At the PBE+D3 level, ordered Sn1.5Ge1.5As4 (space group R3, rhombohedral) shows an average volume per atom of 26.3 Å³/atom. At the PBE+U level, GaCr3Cu2O8 (space group R-3m, rhombohedral) shows a theoretical band gap on the k-point mesh, which may exceed the true gap (0 if below 0.1 eV) of 0.00 eV. According to DFT (PBEsol), SnTiPb2O6 (space group I4/m, tetragonal) has a heat of formation of -1.91 eV atom⁻¹. At the DFT (PBEsol) level, SnMn3P (space group R-3m, rhombohedral) shows a magnetic moment per atom of 0.00 μ_B/atom. According to RPBE, 8H-SiC has a theoretical band gap of 1.79 eV. In the lab, it shows a band gap of 2.86 eV (8H, indirect, exciton gap). According to PET-OMat-S (machine-learned potential), NaLiNbO2 (space group Cm) has a θ_D from elastic constants of 418.3 K. According to GW (G0W0@PBEsol), Cu7AgO4 (space group C2/m, monoclinic) has a theoretical E_g (direct) of 1.069 eV. At the DFT-LDA level, Si5GeN8 (space group Pm) (+3% biaxial strain in the (001) plane) shows a theoretical E_g (direct) of 3.662 eV. According to DFT (PBE), Cr2HF (space group P-4m2) (remark: not the ground state; doubtful) has a highest spin moment of any atom of 1.981 μ_B. At the SevenNet-l3i5 (machine-learned potential) level, In6PAs5 (space group P3m1, trigonal) shows a lowest ω_opt(Γ) (< 0 if imaginary) of 28.06 cm⁻¹. At the WC level, infinite-layer CuCaO2 shows a θ_D from elastic constants of 576.4 K. According to PBE+D3(BJ), In4Se3S (space group P3m1) (+2% biaxial strain in the (0001) plane) has an ε_zz (z normal to the (0001) plane) of -1.418 %. At the SevenNet-0+D3(BJ) (machine-learned potential) level, CdSr2TeO6 (space group C2/m, monoclinic) shows an average volume per atom of 14.0 Å³/atom. At the r2SCAN+D3(BJ) level, NbW3Se8 (space group Pm) shows a mean Se-site bond distance (CN = 3) of 2.579 Å. According to DFT (PBE), Sc4YN5 (space group Immm, orthorhombic) (-3% biaxial strain in the (100) plane) has an average volume per atom of 11.7 Å³/atom. At the DFT (PBEsol) level, ordered Cd0.6Hg0.4S (space group I-4m2, tetragonal) shows an average volume per atom of 25.1 Å³/atom. According to MACE-MPA-0 (machine-learned potential), VHfN2 (space group P4/mmm, tetragonal) (remark: without LO-TO splitting) has an ω_max(Γ) of 465 cm⁻¹. According to HSE06 hybrid DFT, a 2D form of MoSTe (remark: doubtful) has an E_vac − E_CBM of 4.74 eV. At the DFT (PBEsol) level, NbAlSr2O6 (space group P4/mmm, tetragonal) (on the lattice of Sr2ScNbO6) (remark: doubtful) shows a reciprocal of the direction-averaged inverse hole effective mass of 1.260 m_0. According to DFT (PBE), CaPbO2 (space group P-6m2, hexagonal) has a heat of formation of -1.80 eV atom⁻¹. According to DFT (PBEsol), SiPdGe (space group P4/nmm, tetragonal) has a ρ_calc of 7.136 g/cc, a ⟨d_NN⟩ of 2.525 Å, a lattice parameter a of 3.398 Å, a lattice parameter c of 8.346 Å and a mean Si-site bond distance (CN = 12) of 2.907 Å. According to AM05, B6N5As (space group Cm, monoclinic) has a theoretical band gap of 0.53 eV. At the PET-OMat-S (machine-learned potential) level, ordered Sn0.5Ge0.5Se (space group R-3m, rhombohedral) (+1.8% shear strain between [11-20] and [1-100]) shows a strain energy of 0.753 meV per atom and a shear stress τ of 0.530 GPa. At the GFN1-xTB (tight binding) level, ordered Sn0.375Si0.125Ge0.5 (space group Amm2, orthorhombic) (-0.8% uniaxial strain along [001]) shows a strain energy of 0.183 meV per atom and a longitudinal stress in uniaxial tension (+) or compression (−) of -0.304 GPa. According to PET-MAD-S 1.6+D3(BJ) (machine-learned potential), Ta2Sc5LuO14 (space group C2, monoclinic) (+2.4% biaxial strain in the (001) plane) has a strain energy of 11.07 meV per atom and a mean biaxial stress (tension positive) of 6.149 GPa. According to DFT (PBEsol), MgZnHf2O6 (space group R3) (remark: doubtful: it includes the strain energy of another functional's geometry) has a heat of formation of -2.98 eV atom⁻¹. According to PET-MAD-S 1.6 (machine-learned potential), AlAuSb4O12 (space group P2/m, monoclinic) (-1.6% biaxial strain in the (010) plane) has a strain energy of 3.674 meV per atom and a mean biaxial stress (tension positive) of -3.059 GPa. At the PBE+D3(BJ) level, tetradymite-type Sb2SeTe2 (space group R-3m, rhombohedral) (+1.5% biaxial strain in the (0001) plane) (remark: without LO-TO splitting) shows an ω_max(Γ) of 175 cm⁻¹. Measurements on unstrained Sb2SeTe2 (rhombohedral tetradymite-type, R-3m) find a highest zone-centre phonon of 168 cm⁻¹ (300 K, polarised micro-Raman). According to optB88-vdW, cubic ZrCaO3 (at 6 GPa) has a theoretical band gap of 3.44 eV. According to r2SCAN meta-GGA, In8P3As5 (space group Amm2) (Amm2 order with 54% unlike pairs) has a ρ_calc of 5.245 g/cc, a ⟨d_NN⟩ of 2.594 Å, a lattice parameter a of 4.265 Å, a lattice constant b of 17.06 Å and a lattice parameter c of 12.06 Å. According to HSE06@PBE, InGaO3 (space group R32) (+2% biaxial strain in the (0001) plane) has a theoretical E_g (direct) of 3.184 eV. In the lab, unstrained InGaO3 (β-Ga2O3 type, C2/m) shows a band gap of 3.3 eV (approximate). At the DFT (PBE) level, Cd2SSe (space group R3m) (+1.8% shear strain between [11-20] and [0001]) shows a theoretical E_g (direct) of 0.611 eV.